First-principles data

Cs2AgBiBr6 (space group Fm-3m); r2SCANh; formation energy: -1.33 eV per atom
Li2In2SiS6 (space group Cc); r2SCANh; formation energy: -1.07 eV per atom
Cu3Au-type PtCu3; HSE06, corrected for spin-orbit coupling; formation energy: -0.17 eV per atom [experiment: formation enthalpy -43.19 kJ/mol (powder, direct synthesis calorimetry)]
α-niobium dioxide; r2SCAN+rVV10; formation energy: -2.83 eV per atom [experiment: formation enthalpy -190.4 kcal/mol (deformed rutile, 298.15 K, third-law analysis of data at 1673-1823 K, H2 reduction equilibrium)]
B2 YCu; r2SCAN+rVV10; formation energy: -0.21 eV per atom [experiment: formation enthalpy -39 kJ/mol]
trirutile-type nickel tantalate; r2SCAN0; formation energy: -2.90 eV per atom
Ba4Ru3O10 (space group Cmce); r2SCAN; formation energy: -2.16 eV per atom
La4InSbS9 (space group P4_12_12); r2SCAN+rVV10, corrected for spin-orbit coupling; formation energy: -1.90 eV per atom